{"compound": "LaAlO3", "space_group": "I4/mcm", "system": "+3% biaxial strain in the (001) plane", "method": "PET-MAD-S 1.6+D3(BJ) (machine-learned potential)", "strain energy [meV per atom]": 21.06, "mean biaxial stress (tension positive) [GPa]": 9.883}
{"compound": "orthorhombic CoAg", "space_group": "Cmmm, no. 65", "method": "PET-OMat-S (machine-learned potential)", "remark": "without LO-TO splitting", "ω_max(Γ) [1/cm]": 213}
{"compound": "rhombohedral Nb3WMo3", "space_group": "R3m, no. 160", "method": "PBEsol", "formation energy [eV/atom]": 0.31}
{"compound": "orthorhombic W2Ta", "space_group": "Fmmm, no. 69", "system": "keeping the W2Mo lattice", "method": "MS2", "calculated VBM–CBM gap [eV]": 0.00}
{"compound": "tetragonal TaO2F", "space_group": "P4/mmm, no. 123", "method": "PBE", "calculated smallest direct gap [eV]": 2.258, "experimental value": "TaO2F (perovskite-type with empty A site, Pm-3m): band gap = 4.1 eV (powder, diffuse reflectance)"}
{"compound": "trigonal AlSc2Ga3N6", "space_group": "P3m1, no. 156", "system": "uniaxial [0001] strain of +1%", "method": "PBEsol", "a-axis length [Å]": 3.041, "length of lattice vector c [Å]": 14.85, "calculated density [g/cm3]": 5.729, "average nearest-neighbor distance [Å]": 2.129, "min. Ga–1NN distance [Å]": 2.121, "distance from Ga to its farthest first-shell neighbor [Å]": 2.158}
{"compound": "monoclinic Ga2Al2N3As", "space_group": "Pm, no. 6", "method": "rSCAN", "density of states within about 0.2 eV of the Fermi energy [states/eV per atom]": 0.051}
{"compound": "orthorhombic ordered TiSi0.5Ge0.5", "space_group": "Pmmm, no. 47", "method": "PBEsol", "average Fermi velocity [10⁵ m/s]": 3.945}